rev-vdW-DF2 run on W2SSe2Te (P3m1, no. 156), P3m1 order with 17% unlike pairs finished: V/N = 21.0 A^3/atom
PET-OMAD-S (machine-learned potential) run on ordered AlP0.5Sb0.5 (P4/mmm, no. 123), at 6 GPa finished: V/N = 18.4 A^3/atom
PBE run on HfNbNi2 (P4/mmm, no. 123), at 6 GPa finished: V/N = 14.8 A^3/atom
AM05 run on AlSb finished: V/N = 29.7 A^3/atom; vs experiment: volume 28.86 Å³/atom (diffraction)
r²SCAN run on Mg6TeSeO12 (R-3, no. 148) finished: V/N = 10.6 A^3/atom
MACE-MPA-0 (machine-learned potential) run on CoNi3Ge4 (R3, no. 146) finished: V/N = 12.8 A^3/atom
PBE run on YIn2N3 (Immm, no. 71) finished: V/N = 13.6 A^3/atom
MACE-MPA-0 (machine-learned potential) run on Mg2ZrO4 (Imma, no. 74) finished: V/N = 12.2 A^3/atom
MACE-MPA-0 (machine-learned potential) run on SnSiO4 (P-6m2) finished: V/N = 22.9 A^3/atom
PET-OMat-S (machine-learned potential) run on Cd2HgZnSe4 (Cm, no. 8), +1% biaxial strain in the (001) plane finished: V/N = 28.7 A^3/atom
PET-OMat-S (machine-learned potential) run on Co3Ni4Ge4 (P3m1, no. 156), +0.5% biaxial strain in the (11-20) plane finished: V/N = 12.4 A^3/atom
PBE run on TiCoAl2 (R-3m, no. 166) finished: V/N = 14.6 A^3/atom
r2SCAN+D3(BJ)-ATM run on 1T-HfS2 (P-3m1) finished: V/N = 22.6 A^3/atom
PBE run on BaFeF4 (Cmc21), spins ferromagnetic finished: V/N = 16.0 A^3/atom; vs experiment: BaFeF4 (Cmc21): volume 15.33 Å³/atom (diffraction)
PBEsol run on tetragonal Mo5Si3 (I4/mcm), +4.5% biaxial strain in the (110) plane finished: V/N = 14.9 A^3/atom; vs experiment: unstrained Mo5Si3 (I4/mcm): volume 14.17 Å³/atom (diffraction)
rev-vdW-DF2 run on NbMoS2Se2 (Cm, no. 8) finished: V/N = 20.0 A^3/atom
vdW-DF run on NbWN2Br2 (Cm, no. 8) finished: V/N = 18.6 A^3/atom
MACE-MPA-0 (machine-learned potential) run on MgCd2Te3 (P3m1, no. 156), -1.2% uniaxial strain along [11-20] finished: V/N = 35.9 A^3/atom
PBE run on Ga2Al3AsSb4 (Imm2) finished: V/N = 28.8 A^3/atom
PBEsol run on HfMoO4 (Pc) finished: V/N = 10.8 A^3/atom
PET-OMat-S (machine-learned potential) run on Ti2HfMoC4 (P2/m, no. 10) finished: V/N = 10.7 A^3/atom
PBEsol run on GeSi7 (P-43m) finished: V/N = 20.4 A^3/atom
PET-MAD-S 1.6 (machine-learned potential) run on orthorhombic La2TiO5, +2% biaxial strain in the (001) plane finished: V/N = 15.7 A^3/atom; vs experiment: unstrained La2TiO5 (Pnma): volume 15.46 Å³/atom (293 K, diffraction)
PBEsol run on Mn2Fe2PdNi3 (P4mm, no. 99), +1.5% uniaxial strain along [001] finished: V/N = 11.9 A^3/atom